Computed values

LiMnO2 (space group C2/m), at p = 10 GPa; GGA-PBE; largest atomic spin magnetic moment: 3.826 μ_B; vs experiment: LiMnO2 (Pmmn) at ambient pressure: ordered moment 3.69 μB (for Mn, 11 K, neutron powder diffraction)
KEuAg2As2 (space group P-3m1); r²SCAN; largest atomic spin magnetic moment: 6.320 μ_B